TiNbMoCu (space group F-43m), -0.5% biaxial strain in the (001) plane by optB88-vdW → volume 15.7 Å³/atom
orthorhombic Sc2Co4BCSi2 (space group Amm2, No. 38) by HSE06 → theoretical band gap 0.00 eV
tetragonal BaCa3H4N4 (space group I4mm, No. 107) by PBEsol → theoretical band gap 1.70 eV
AgAlS2 (space group R-3m), +1% biaxial strain in the (0001) plane by PET-OMat-S (machine-learned potential) → energy relative to the unstrained cell 1.606 meV/atom, mean in-plane stress, positive in tension 1.224 GPa
rhombohedral Ba2BiTaO6, at 10 GPa by DSH → theoretical smallest direct gap 4.091 eV; vs measured: Ba2BiTaO6 (R-3): band gap 3.2 eV (film, 40 nm, optical absorption)
trigonal Mg2Y2LuIn (space group P-3m1, No. 164), +1.5% biaxial strain in the (0001) plane, other dimensions held by PBEsol → density of states within about 0.2 eV of the Fermi level 0.843 states/eV per atom, energy relative to the unstrained cell 5.004 meV/atom, mean in-plane stress, positive in tension 2.023 GPa
FeSi-type PtAl, +1.6% biaxial strain in the (111) plane, other dimensions held by EAM (force field) (remark: without LO-TO splitting) → top optical phonon 297 cm-1
ZnGePAs (space group R3m), at 1 GPa by r²SCAN → change in volume -1.375 %
MgZn2Te3 (space group P31m) by r²SCAN → density 4.913 g/cm³, mean distance to the nearest neighbour 2.670 Å, lattice constant a 7.616 Å, lattice constant c 7.239 Å, mean distance from the Te site to its 4 nearest neighbours 2.701 Å
L10 AuCu by PBEsol → volume 14.2 Å³/atom; vs measured: volume 14.39 Å³/atom (diffraction)
orthorhombic YRhPtPd (space group Pmmm, No. 47) by mBEEF → density of states within about 0.2 eV of the Fermi level 0.985 states/eV per atom, mean Fermi velocity 3.622 10⁵ m/s
orthorhombic CsRb3Sr2Ca2As4 (space group Fmm2, No. 42) by r2SCAN+D3(BJ)-ATM → mean electronic relative permittivity 5.321, long-wavelength refractive index (mean over directions) 2.307
CsNaHgO2 (space group I4mm) by r²SCAN → energy of formation -1.01 eV/atom
monoclinic Sr2LuBiO6 (space group C2/m, No. 12) by SevenNet-0 (machine-learned potential) → shear modulus (Hill average) 57.96 GPa, Young's modulus (Hill average) 149.1 GPa, Poisson's ratio (Hill average) 0.286, longitudinal speed of sound in a polycrystal 5.163 km/s, transverse speed of sound in a polycrystal 2.827 km/s, elastic Debye temperature 380.5 K
monoclinic GaAl2As2Bi (space group Cm, No. 8) by mTASK → hole mass (harmonic mean over directions) 0.291 m_e
rhombohedral Ti2CrMo3 (space group R-3m, No. 166) by PBEsol → volume 15.6 Å³/atom
orthorhombic BaZrTe3 (space group Cmmm, No. 65) by PBEsol → energy of formation -1.11 eV/atom
Ca2Zn2OSe2F2 (space group I4/mmm) by SevenNet-l3i5 (machine-learned potential) → shear modulus (Hill average) 24.19 GPa, Young's modulus (Hill average) 64.80 GPa, elastic constant C11 122.0 GPa, elastic constant C12 77.43 GPa, elastic constant C13 41.70 GPa, elastic constant C33 75.77 GPa
Pb4SSe2Te (space group R3m), at 3 GPa by HSE06 → change in volume -5.221 %
trigonal TaMoSe2Te2 (space group P3m1, No. 156), -0.8% biaxial strain in the (0001) plane by BEEF-vdW → volume 25.0 Å³/atom
monoclinic yttrium sesquioxide (space group C2/m, No. 12), +1.5% uniaxial strain along [100] by revTPSS → theoretical smallest direct gap 4.301 eV; vs measured: unstrained Y2O3 (Ia-3): band gap 5.6 eV (approximate value)
cubic LiCaCoH6 (space group F-43m, No. 216), +2% biaxial strain in the (110) plane, other dimensions held by PBEsol (remark: without LO-TO splitting) → top optical phonon 1875 cm-1
monoclinic LiCdAlTe3 (space group Cm, No. 8) by GAM → transverse speed of sound in a polycrystal 1.729 km/s, elastic Debye temperature 176.9 K
tetragonal FeRh2In (space group P4/mmm, No. 123), -3% uniaxial strain along [100] by MACE-MPA-0 (machine-learned potential) → lowest optical phonon at the zone centre (negative if imaginary) 103.6 cm⁻¹